WC run on Te (Pm-3m) finished: electronic density of states near the Fermi level (within about 0.4 eV) = 0.561 states/eV per atom
PBEsol run on YSc2AlN4 (Pmm2, No. 25) finished: unit-cell parameter a = 3.170 Å, b lattice parameter = 4.545 Å, unit-cell parameter c = 6.350 Å, volumetric mass density = 4.752 g/cm3, average distance from each atom to its closest neighbor = 2.197 Å
PBE run on Bi3GaO6 (R3) finished: volume = 15.2 Å³ per atom
SCAN run on In3GaN4 (P3m1, No. 156) finished: calculated minimum vertical band gap = 0.207 eV
PBE run on Fe4GaAlB4 (Cmmm, No. 65), ferromagnetic finished: unit-cell parameter a = 2.930 Å, b lattice parameter = 11.01 Å, unit-cell parameter c = 5.724 Å, volumetric mass density = 6.533 g/cm3, average distance from each atom to its closest neighbor = 2.010 Å
PBEsol+U run on Sr2TiMnO6 (Fm-3m, No. 225) (remark: not the ground state) finished: largest single-site spin moment (m_max) = 2.905 μB
LDA run on Ge2Ga2Te5 (P-3m1, No. 164), pressurized to 1 GPa finished: calculated energy gap = 0.00 eV
HSE06@PBE run on InS, sheet, -0.75% uniaxial strain in its plane, at right angles to a shortest lattice vector finished: calculated minimum vertical band gap = 2.957 eV
PET-OMat-S (machine-learned potential) run on Ti2N2O (Cmc21, No. 36), [100] axis strained uniaxially by -4.5% finished: strain energy E_s = 9.978 meV/atom, uniaxial normal stress (compression negative) = -3.916 GPa
PET-OMat-S (machine-learned potential) run on Nb5ZrN6 (P-3m1) finished: volume = 11.2 Å³ per atom
PBE+D3(BJ) run on WMoS4 (Pm, No. 6) finished: calculated minimum vertical band gap = 1.593 eV [experiment: Mo0.5W0.5S2 (alloy, 2H, P63/mmc): smallest direct gap 1.94 eV (80 K, reflectance spectroscopy)]
MACE-MPA-0 (machine-learned potential) run on TaSbO5 (I4mm, No. 107) finished: volume = 19.0 Å³ per atom